We ran our DFT code (PBEsol) on the MgO cell with 4 extra H, 1 missing Mg and net charge +2 (structure no. 983258) and found that its energy from the start is 1.02 eV. We ran r2SCAN+rVV10 on ZrYSb (I4/mmm, No. 139) and found that its largest atomic moment is 0.08 μB, its magnetisation is 0.05 T, its size of the spin polarisation at Fermi level is 21 % and its lead of parallel spins over the best other order is 3 meV per magnetic atom. We ran r2SCAN+rVV10 on ThSi2 (P6/mmm) and found that its formation energy is -0.65 eV/atom. Experiment gives ThSi2 (P6/mmm) a formation enthalpy of -174.1 kJ/mol (hexagonal, 298 K). When NpIr2Si2 (I4/mmm) is calculated with r2SCAN (remark: the magnetic order is undecided), the net magnetic moment is 0.00 μB/atom. When BAs–BP alloy (40% BP) doped with Be to 10^19.7 cm⁻³ and grown at 900 °C, anion share 0.2 and a hydrogen partial pressure of 10^0 bar is calculated with VASP (PBEsol), the log10 of the holes per cm³ is 19.70, the acceptor level is 0.0556 eV, the log10 of the solubility per cm³ is 19.66 and the supersaturation is 0.0183 eV. When Rh15PdCd7LiO32 (Cm, No. 8) (gap: HSE06, wavelength: 589, thickness: 500) is calculated with r2SCAN with independent particles and HSE06's gap, the spread of the onset of absorption between polarisations is 0.04 eV, the absorption coefficient at 589 nm is 11.95 per μm, the limiting solar efficiency of a film 500 nm thick is 25.1 % and the electronic permittivity by independent particles is 6.87. We ran our DFT code (PBEsol) on Si: silicon with 1 As and 3 Si added, in charge state +2, structure e90fad and found that its energy from the start is 0.52 eV. When a (110)-oriented CuAu-type CdPd surface is calculated with PBE, the surface energy is 0.98 J/m2. We ran r2SCAN on Rh2BeO4 (Fd-3m, No. 227) and found that its volume is 9.6 Å³/atom. When CuLuSrSe3 (Cmcm, No. 63) is calculated with r2SCAN+rVV10, the density is 6.68 g/cm³, the energy above competing phases is -36 meV/atom and the cohesive energy is 4.89 eV/atom. When YSiBr (P4/nmm) is calculated with r2SCAN, the calculated band gap is 0.00 eV. We ran r2SCAN+D4 on 2H-MoS2 (P6_3/mmc, No. 194) and found that its volume is 18.2 Å³/atom. Experiment gives it a volume of 17.73 Å³/atom (diffraction). When a (100)-oriented defect chalcopyrite Ga2ZnS4 surface is calculated with r2SCAN+rVV10, the semilocal ionisation energy is 7.36 eV and the semilocal electron affinity is 4.41 eV. We ran r2SCAN on the (110) surface of MoGa4 (Im-3m) and found that its surface energy is 1.30 J/m2. We ran VASP (RPBE) on Pt on Rh(111) at 180 °C and 10000 Pa with +0.5% applied strain (remark: counted from water less hydrogen) and found that its energy of adsorbed O is 1.94 eV. When UThSe2 (P4/mmm, No. 123) is calculated with r2SCAN, the density is 10.05 g/cm³, the energy above competing phases is 0 meV/atom, the cohesive energy is 5.70 eV/atom and the states at Fermi level is 0.77 per eV per atom. When Ag(100)|MgO|NiO|NiO is calculated with VASP (PBE+U), the work function is 3.58 eV, the ordering energy is 50.5 meV and the work of separation is 0.373 J/m². When La3BaSb2 (P4/nmm, No. 129) is calculated with PBE, the formation energy is -0.89 eV/atom. We ran r2SCAN+rVV10 on BiCaO2Cl (P2_1/m, No. 11) and found that its density-of-states mass of the electrons is 1.69 mₑ, its electron mass in the lightest direction is 0.54 mₑ, its electron mass in the heaviest direction is 3.78 mₑ, its electrons' distance to the next band at their edge is 0.81 eV, its density-of-states mass of the holes is 2.67 mₑ and its hole mass in the lightest direction is 1.50 mₑ. When CaZrNb2N4 (R-3m) is calculated with PBE, the calculated band gap is 0.00 eV. When a (101)-oriented RhTmSb surface (Pnma, No. 62) is calculated with RPBE, the adsorption energy of H by RPBE is -0.41 eV, the adsorption energy of CH3 by RPBE is 0.62 eV and the adsorption energy of H less that of CH3 by RPBE is -1.03 eV. We ran PBEsol on ZnCuNi3Tb (R3m, No. 160) (remark: 4f levels left out) and found that its calculated band gap is 0.00 eV. We ran r2SCAN on AgLa2KS4 (R3m, No. 160) and found that its calculated band gap is 2.55 eV. When Na3GaF6 (P21/c) is calculated with NEVPT2, the energy of Cr³⁺'s ⁴T2 band is 2.06 eV and the energy of Cr³⁺'s ⁴T1(F) band is 3.10 eV.